DFT results

rock-salt LaS, +2% (001) biaxial strain, out-of-plane dimension fixed; PBEsol; electron-phonon resistivity at 300 K: 16.2 μΩ cm; vs experiment: unstrained LaS (cubic, Fm-3m): resistivity 25 μΩ cm
trigonal HfZr2CN2 (P3m1, #156); PBEsol; electron-phonon resistivity at 300 K: 13.7 μΩ cm
face-centered cubic Pd; r2SCAN; electron-phonon resistivity at 300 K: 9.7 μΩ cm; vs experiment: resistivity 10.8 μΩ cm (fcc, 273 K)
hexagonal Ti (P6/mmm, #191); PBEsol; electron-phonon resistivity at 300 K: 50.6 μΩ cm; vs experiment: Ti (hexagonal, P63/mmc): resistivity 41.7 μΩ cm
face-centered cubic K; PBEsol; electron-phonon resistivity at 300 K: 5.2 μΩ cm; vs experiment: K (Im-3m): resistivity 7 μΩ cm (273 K)
fcc Cu, P = 4.5 GPa; PBEsol; electron-phonon resistivity at 300 K: 1.6 μΩ cm; vs experiment: Cu (Fm-3m) at ambient pressure: resistivity 1.75 μΩ cm (not hard-drawn)
ε-Ti2N; PBEsol; electron-phonon resistivity at 300 K: 21.0 μΩ cm
NiSi2 (Fm-3m); r2SCAN; electron-phonon resistivity at 300 K: 11.6 μΩ cm; vs experiment: resistivity 50 μΩ cm (approximate)
trigonal HfWN (P3m1, #156), in the HfWC lattice; PBEsol; electron-phonon resistivity at 300 K: 25.0 μΩ cm
Ti2CGe MAX phase (P63/mmc); PBEsol; electron-phonon resistivity at 300 K: 16.1 μΩ cm; vs experiment: resistivity 30 μΩ cm (211 MAX phase, 300 K)
tetragonal Ti2NbCN2 (I4/mmm, #139), in the Ti2HfCN2 lattice; PBEsol; electron-phonon resistivity at 300 K: 23.7 μΩ cm
NiAs-type ScTe (P63/mmc, #194); PBEsol; electron-phonon resistivity at 300 K: 47.9 μΩ cm
tetragonal ZrTiN2 (P4/nmm, #129), superlattice period 2 + 2; PBEsol; electron-phonon resistivity at 300 K: 25.7 μΩ cm
fcc Ag; r2SCAN; electron-phonon resistivity at 300 K: 1.8 μΩ cm; vs experiment: resistivity 1.59 μΩ cm (cubic, 293 K)
hexagonal AuAg2Sn (P-6m2, #187); PBEsol; electron-phonon resistivity at 300 K: 8.9 μΩ cm
hexagonal Sc2Al (P63/mmc, #194); PBEsol (remark: doubtful); electron-phonon resistivity at 300 K: 79.2 μΩ cm
bcc V; r2SCAN (remark: doubtful); electron-phonon resistivity at 300 K: 33.0 μΩ cm; vs experiment: resistivity 19.9 μΩ cm (295 K, residual resistivity subtracted)
NbCo2Al (P4/mmm); PBEsol; electron-phonon resistivity at 300 K: 17.8 μΩ cm
MoPt (Pmma); PBEsol; electron-phonon resistivity at 300 K: 21.1 μΩ cm
cubic YSe (Fm-3m, #225), in the YS lattice; r2SCAN; electron-phonon resistivity at 300 K: 18.7 μΩ cm
rock-salt TiC (Fm-3m); PBEsol; electron-phonon resistivity at 300 K: 12.4 μΩ cm; vs experiment: resistivity 68 μΩ cm (295 K, handbook value)
cubic Na (Im-3m, #229); r2SCAN; electron-phonon resistivity at 300 K: 3.0 μΩ cm; vs experiment: resistivity 4.2 μΩ cm (273 K, printed as conductivity)
fcc Ir, +3.6% axial strain along [001] at fixed cross-section; PBEsol; electron-phonon resistivity at 300 K: 5.4 μΩ cm; vs experiment: Ir (Fm-3m): resistivity 4.93 μΩ cm (273 K, ideal pure strain-free limit, residual resistivity subtracted)
β-LiAl (Fd-3m, #227); r2SCAN; electron-phonon resistivity at 300 K: 39.3 μΩ cm; vs experiment: resistivity 21 μΩ cm (295 K)
tetragonal TiNbTaAl5 (P4/mmm, #123); PBEsol; electron-phonon resistivity at 300 K: 18.1 μΩ cm
shandite Ni3Sn2S2, uniaxially strained by +1.2% along [0001]; PBEsol; electron-phonon resistivity at 300 K: 45.6 μΩ cm; vs experiment: unstrained Ni3Sn2S2 (R-3m): resistivity 40 μΩ cm (polycrystal, 98% dense, 300 K, Linseis LSR3-800)
β-Sn (I41/amd); PBEsol; electron-phonon resistivity at 300 K: 9.8 μΩ cm; vs experiment: resistivity 11.4 μΩ cm (average value)
AlB2-type ScB2 (P6/mmm, #191), strained +0.75% in shear between [11-20] and [1-100]; PBEsol; electron-phonon resistivity at 300 K: 7.8 μΩ cm; vs experiment: unstrained ScB2 (P6/mmm): resistivity 55 μΩ cm
cubic LaIn3 (Pm-3m, #221); r2SCAN; electron-phonon resistivity at 300 K: 17.8 μΩ cm; vs experiment: resistivity 15.7 μΩ cm (AuCu3 type, single crystal, 300 K, four-probe dc)
RuO2 (P42/mnm), +0.75% uniaxial strain along [110]; PBEsol; electron-phonon resistivity at 300 K: 42.9 μΩ cm; vs experiment: unstrained RuO2 (P42/mnm): resistivity 40 μΩ cm (298 K)
L12 YAl3 (Pm-3m, #221); r2SCAN; electron-phonon resistivity at 300 K: 8.2 μΩ cm
orthorhombic Zr3TiN4 (Cmmm, #65); PBEsol; electron-phonon resistivity at 300 K: 16.0 μΩ cm